HSEsol run on hexagonal HfZr₂TiN₄ (#187) finished: near-Fermi-level density of states (DOS, window half-width ≈ 0.2 eV) = 0.245 states/eV per atom
r2SCAN run on trigonal Hf₃V₂CN₄ (#156), using the Nb₃V₂CN₄ cell parameters finished: near-Fermi-level density of states (DOS, window half-width ≈ 0.2 eV) = 0.333 states/eV per atom, spin polarisation near the Fermi level = -3.89 %
HSE06 run on Cu3In (Pm-3m) finished: near-Fermi-level density of states (DOS, window half-width ≈ 0.2 eV) = 0.223 states/eV per atom, average Fermi velocity = 14.62 10⁵ m/s
SCAN run on tetragonal Ta₂CuAl (#139) finished: near-Fermi-level density of states (DOS, window half-width ≈ 0.2 eV) = 0.413 states/eV per atom, average Fermi velocity = 5.834 10⁵ m/s
r²SCAN+SOC run on cubic Pd₃In (#221) finished: near-Fermi-level density of states (DOS, window half-width ≈ 0.2 eV) = 0.719 states/eV per atom, average Fermi velocity = 3.848 10⁵ m/s
LDA+U run on Heusler ScCu₂In finished: near-Fermi-level density of states (DOS, window half-width ≈ 0.2 eV) = 0.357 states/eV per atom, average Fermi velocity = 6.009 10⁵ m/s
HSE03 run on cubic ZnPd₂Cu (#225), -0.8% (110) biaxial strain finished: near-Fermi-level density of states (DOS, window half-width ≈ 0.2 eV) = 0.127 states/eV per atom, energy relative to the unstrained structure = 1.472 meV/atom, half-trace of the in-plane stress tensor (compression negative) = -2.215 GPa
HSE06 run on cubic ScTa₂ (#227) finished: near-Fermi-level density of states (DOS, window half-width ≈ 0.2 eV) = 1.690 states/eV per atom
PBEsol run on Cd2La2Sb2N (I4/mmm), on the lattice of Mg2La2Sb2N finished: near-Fermi-level density of states (DOS, window half-width ≈ 0.2 eV) = 0.384 states/eV per atom
PBEsol run on Heusler NbCo₂Al, +1.6% (001) biaxial strain finished: near-Fermi-level density of states (DOS, window half-width ≈ 0.2 eV) = 0.360 states/eV per atom, average Fermi velocity = 2.986 10⁵ m/s, spin polarisation near the Fermi level = 50.64 %, maximum local spin moment = 1.021 μ_B, energy relative to the unstrained structure = 6.285 meV/atom, half-trace of the in-plane stress tensor (compression negative) = 4.831 GPa; vs measured: unstrained NbCo2Al (Fm-3m): ordered moment 0.67 μB (for Co)
r²SCAN+rVV10 run on orthorhombic Ta₃WCo₂ (#42), +0.75% (001) biaxial strain finished: near-Fermi-level density of states (DOS, window half-width ≈ 0.2 eV) = 0.795 states/eV per atom, energy relative to the unstrained structure = 1.663 meV/atom, half-trace of the in-plane stress tensor (compression negative) = 2.570 GPa
MS-PBEl run on trigonal In₄NP₂Sb (#156) finished: near-Fermi-level density of states (DOS, window half-width ≈ 0.2 eV) = 0.103 states/eV per atom